DFT (PBE) gives a neutral In-on-Al antisite (site 4 of 5) in InAl5As6 (P3m1) (48-atom cell, from the pure elements) (remark: doubtful: it includes the strain energy of another functional's geometry) a formation enthalpy of 0.68 eV.
DFT (PBE) gives TiSi(010) surface (Cmmm, no. 65) (film 10.3 angstroms in thickness) a D(E) averaged from about 0.2 eV below to about 0.2 eV above E_F of 0.706 states/eV per atom.
DFT (PBE) predicts that WTi3C4 (R-3m, no. 166) has a cell length a of 3.065 Å and a lattice constant c of 30.18 Å.
DFT (PBEsol) predicts that PtPdSi(100) surface (I-4m2, no. 119) (film 6.1 angstroms in thickness) (remark: doubtful) has an E_surf of 1.46 J/m2.
MACE-MPA-0 (machine-learned potential) gives Ga_Al^{×} in ordered Ga0.5Al0.5N (C222, no. 21) (32-atom supercell under -1.5% (110) biaxial strain ({100} of the parent cubic lattice), pure-element chemical potentials) a formation enthalpy of 1.90 eV.
vdW-DF-C09 gives Li2Mg (I4/mmm, no. 139) a mean atomic volume of 20.2 Å3/atom.
HSE06 hybrid DFT predicts that AlIn2Ga3As6 (Cm) has a calculated bandgap energy of 0.91 eV.
GLLB-SC gives ordered GeSe0.5Te0.5(010) surface (Cm, no. 8) (film 6.1 angstroms in thickness) a calculated min. direct gap of 1.458 eV.
DFT-LDA predicts that a neutral Sn vacancy in rutile SnO2 (P42/mnm) (under +3% of biaxial strain in the (001) plane, 24-atom cell, O-rich) has a formation enthalpy of 6.94 eV.
HSE06@PBE gives ordered Sr0.5Ca0.5Te(110) surface (P4/mmm, no. 123) (film 19.4 angstroms in thickness) an electron affinity (EA) of 2.39 eV.
PBE+D3(BJ) gives Br_S in ordered InSe0.75S0.25 (P3m1, no. 156) (1 out of 4) (remark: doubtful) an energy of substitution of 0.64 eV.
SevenNet-0 (machine-learned potential) predicts that RhCo (Pmmn, no. 59) has a B_0 of 178 GPa.
DFT-LDA predicts that Sb_Te (next to 2 Hf and 1 Ta) in HfTaTe4 (P2/m, no. 10) (1 out of 16) (remark: doubtful: the cells may differ in a second way, such as a distortion that only some of them made, so their differences needn't come from the stated change) has a D(E) averaged from about 0.4 eV below to about 0.4 eV above E_F of 0.469 states/eV per atom.
MEAM (force field) gives L10 CuPd a mean atomic volume of 12.7 Å3/atom. Measurements on CuPd (Pm-3m) find a volume of 13.34 Å³/atom (diffraction).
PBE+D3(BJ) predicts that ordered Mg0.6Zn0.4O(100) surface (C2/m, no. 12) (film 4.4 angstroms in thickness) (remark: doubtful: it includes the strain energy of another functional's geometry) has an E_surf of 2.91 J/m2.
DFT (PBEsol) predicts that rutile-type CoF2(100) surface (film 11.5 angstroms in thickness) has an ionisation energy of 5.90 eV.
DFT (PBEsol) gives V_P^{×} in InGaPSb (P222_1, no. 17) (cell size N_atoms = 32) a calculated largest energy gap near the Fermi level of 0.254 eV and a calculated electronic gap between occupied and empty levels of 0.000 eV.
DFT (PBEsol) gives GaAl (R-3m) (remark: doubtful) a D(E) averaged from about 0.4 eV below to about 0.4 eV above E_F of 0.370 states/eV per atom.
DFT (PBEsol) predicts that MgZn3Si4O12 (C2, no. 5) has a formation enthalpy of -2.42 eV/atom.
DFT-LDA predicts that Zr5CN4(110) surface (I4/mmm, no. 139) (film 9.2 angstroms in thickness) has a D(E) averaged from about 0.2 eV below to about 0.2 eV above E_F of 0.327 states/eV per atom.
PBE+D3 predicts that P_Be^{×} in K4BePAs (R3m, no. 160) (cell size N_atoms = 28) (remark: doubtful) has a total magnetic moment per cell of 1 Bohr magnetons.
DFT-LDA predicts that As_Se in Tl3VSe4 (I-43m, no. 217) (x_As = 6.25%) has a total magnetic moment per cell of 0.981 Bohr magnetons and a largest local spin magnetic moment μ_spin of 0.347 Bohr magnetons.
DFT (PBEsol) gives PtNi6 (C2/m) a D(E) averaged from about 0.2 eV below to about 0.2 eV above E_F of 1.596 states/eV per atom, a spin polarisation near the Fermi level of -73.88 % and a largest local spin magnetic moment μ_spin of 0.652 Bohr magnetons.
HSE06@PBE gives the (110) surface of zinc-blende GaN (F-43m) (7.9 Å film) a calculated bandgap energy of 2.76 eV. Experiment gives bulk GaN (zincblende, F-43m) a band gap of 3.3 eV (0 K).